Computed values

CdIn2Te2Se2 (space group C2) was studied in mBJ, where its computed direct gap E_g,dir equals 1.607 eV.
ScAl3N4 (space group P3m1) (+1% biaxial strain in the (0001) plane) was studied in HSE06 hybrid DFT, where its computed direct gap E_g,dir equals 4.291 eV.
Zn2SnSiN4 (space group I-4) (+2% biaxial strain in the (001) plane) was studied in PBEsol+D3(BJ), where its computed direct gap E_g,dir equals 1.529 eV.
Within DD-RSH-CAM, Mg2SnSiN4 (space group I-42m) (at 4 GPa) is found to have a computed direct gap E_g,dir of 4.026 eV.
MgTe (space group F-43m) (+4.5% shear strain between [001] and [110]) was studied in HSE06 hybrid DFT, where its computed direct gap E_g,dir equals 3.113 eV. In experiments on unstrained MgTe (F-43m), the band gap is 3.6 eV.
Be2Cd2STe3 (space group P-4m2) (on the lattice of Be2Zn2STe3) was studied in MS0, where its computed direct gap E_g,dir equals 1.274 eV.
Within DD-RSH-CAM, LaSc2F3At6 (space group Cm) is found to have a computed direct gap E_g,dir of 2.825 eV.
Within GGA-PBEsol, Al7As5Sb2 (space group I-4m2) is found to have a computed direct gap E_g,dir of 0.929 eV.
Within vdW-DF3-opt1, 4H-ZnS (+4.5% shear strain between [1-100] and [11-20]) is found to have a computed direct gap E_g,dir of 1.924 eV. Experiment gives unstrained ZnS (4H, P63mc) a band gap of 3.85 eV.
HfSnPt2Se8 (space group P2/m) was studied in N12-SX, where its computed direct gap E_g,dir equals 1.475 eV.
Within GGA-PBEsol, rock-salt CdS (+3% biaxial strain in the (111) plane) (remark: doubtful: the gap is so narrow that the bands may be crossed or inverted) is found to have a computed direct gap E_g,dir of 1.243 eV. When unstrained CdS (wurtzite, P63mc) is measured, the band gap is 2.42 eV (at Γ).
Within AM05, ZnHfN2 (space group P3m1) is found to have a computed direct gap E_g,dir of 2.576 eV.
Cd2STe (space group Pmn21) (at 1 GPa) was studied in DD-PBE0, where its computed direct gap E_g,dir equals 1.318 eV.
Within HSE06 hybrid DFT, ScAlPAs (space group Cm) is found to have a computed direct gap E_g,dir of 2.253 eV.
GeSc2Se4 (space group R3m) was studied in rVV10 (remark: doubtful: the gap is so narrow that the bands may be crossed or inverted), where its computed direct gap E_g,dir equals 0.663 eV.
Ba2AlTaO6 (space group Fm-3m) (at 5 GPa) was studied in r2SCAN meta-GGA, where its computed direct gap E_g,dir equals 4.125 eV.
In5GaSb6 (space group P3m1) was studied in B3PW91, where its computed direct gap E_g,dir equals 0.372 eV.
Within SCAN+rVV10, Al2Sn4O11 (space group P-1) is found to have a computed direct gap E_g,dir of 2.320 eV.
Cs2SrCd2S4 (space group C2/m) was studied in PBEsol0, where its computed direct gap E_g,dir equals 3.512 eV.
antifluorite K2S (+1% uniaxial strain along [111]) was studied in HSE06@PBE, where its computed direct gap E_g,dir equals 3.541 eV.
chalcopyrite AgGaSe2 (space group I-42d) (at 6 GPa) was studied in GGA-PBEsol, where its computed direct gap E_g,dir equals 0.466 eV. In the lab, AgGaSe2 (chalcopyrite, I-42d) at ambient pressure shows a band gap of 1.83 eV (300 K).
Mg5S2Se3 (space group Imm2) was studied in r2SCAN meta-GGA, where its computed direct gap E_g,dir equals 3.419 eV.
Within GGA-PBEsol, B3PAsSb (space group Cm) is found to have a computed direct gap E_g,dir of 0.954 eV.
Ga2GeSe (space group I-42d) (at 8 GPa) was studied in HSE06 hybrid DFT, where its computed direct gap E_g,dir equals 1.825 eV.